With PBEsol, we obtain for Sc₂In₂Y₃N₇ (scandium indium yttrium nitride) [R3m, no. 160] a V/N of 12.9 A^3/atom. Calculations on the V-Ru-Ir-Pt compound VRuIrPt [Pmmm, no. 47] with vdW-DF2 yield a lowest Γ-point phonon frequency excluding acoustic modes (imaginary reported as negative) of -68.63 cm^-1. Calculations on HgZn₃SeTe₂S [Pm, no. 6] with Stillinger-Weber (force field) yield a GH of 27.34 GPa, a Hill Young's modulus EH of 72.76 GPa, a maximum zone-centre phonon frequency ω_max of the modelled cell of 417.0 cm^-1, an excess enthalpy over a mechanical mixture of Pmm2 HgZn₃SeTe₃ and Pmm2 HgZn₃SeS₃ of 14.37 meV atom⁻¹, a Poisson's ratio νH in the Hill approximation of 0.331 and a longitudinal acoustic velocity (polycrystalline average) of 4.200 km/s. With OFR2, we obtain for the Mg-Y-Rh compound MgY₂Rh [P4/mmm, no. 123] a V/N of 23.4 A^3/atom. When BN (hexagonal, P63/mmc) at ambient pressure is measured, the exciton binding energy is 130 meV. When BN (phase not stated) at ambient pressure is measured, the refractive index is 2.1. Calculations on r-BN [R3m] (at 1.5 GPa) with HSE06+BSE yield an EB of the lowest-lying direct exciton of 0.789 eV, an energy of the lowest optically active exciton of 5.250 eV and a BSE refractive index at 589 nm of 2.228. As measured, unstrained TaSe2 (P63/mmc) has a volume of 21.75 Å³/atom (diffraction). With r2SCAN+rVV10, we obtain for 1T-TaSe₂ (+1% [1-100] uniaxial strain) a V/N of 22.2 A^3/atom. With HSE06, we obtain for RbCsMgBrCl3 [I4mm] (+2% biaxial strain in the (001) plane) a V/N of 32.9 A^3/atom. With r2SCAN, we obtain for Au₂InGaO₄ (gold indium gallium oxide) [Pnnm, no. 58] (remark: doubtful: the gap is so narrow that the bands may be inverted) a hole effective mass mh* harmonically averaged over directions of 0.617 m_e.